With DD-r2SCANH+SOC, we obtain for CdS (P4_2/mnm, No. 136) (uniaxial strain ∥ [110]: -2.4%) a calculated band-gap energy of 2.81 eV. Measurements on unstrained CdS (P63mc) find a band gap of 2.42 eV.
With r²SCAN, we obtain for TlSrLiCl6 (P312, No. 149) a cell volume per atom of 27.1 Å^3/atom.
Calculations on Ga3In4P3As4 (R3m, No. 160) (uniaxial strain ∥ [0001]: +1.5%) with GGA-PBEsol yield a strain energy Es of 1.900 meV atom⁻¹ and a uniaxial stress σ (positive in tension) of 1.651 GPa.
Calculations on SnSrBa (P4/nmm, No. 129) with HSE12 yield a calculated band-gap energy of 0.66 eV.
Calculations on Ta3NbCo4Ge4 (P-43m) (-0.5% uniaxial strain along [110]) with MACE-MPA-0+D3(BJ) (machine-learned potential) yield a strain energy Es of 0.219 meV atom⁻¹ and a uniaxial stress σ (positive in tension) of -0.917 GPa.
Calculations on MgCd4Te5 (R3m, No. 160) with GGA-PBEsol yield a lowest q = 0 optical phonon frequency ν_opt (minus sign if imaginary) of 20.40 1/cm.
Calculations on La2YMgO (P4/mmm, No. 123) with r²SCAN yield a phonon-limited basal-plane resistivity at 300 K of 50.14 μΩ·cm, an e-ph resistivity at 300 K (I ∥ c) of 48.20 μΩ·cm, an electron-phonon coupling parameter of 0.638 and an electron mean free path (EMFP) at 300 K of 3.195 nm.
Calculations on Hg2SnGeP4 (I-4) with PET-MAD-S 1.6 (machine-learned potential) yield a formation energy from the elements of -0.01 eV/atom.
Calculations on NiMo2Ti3 (P4/mmm, No. 123) (lattice parameters set to Ti3Mo2Al values) with GGA-PBEsol yield a ρ × λ parallel to the c axis of 12.42 10⁻¹⁶ Ω m².
With r²SCAN, we obtain for GaIn2Zr (I4/mmm, No. 139) a lowest q = 0 optical phonon frequency ν_opt (minus sign if imaginary) of 86.50 1/cm.
Calculations on RuMo2 (I4/mmm, No. 139) (lattice parameters set to Ta2Ru values) with BEEF-vdW yield a calculated band-gap energy of 0.00 eV.
With GAM, we obtain for TiGeSi (Fdd2, No. 43) a cell volume per atom of 13.7 Å^3/atom.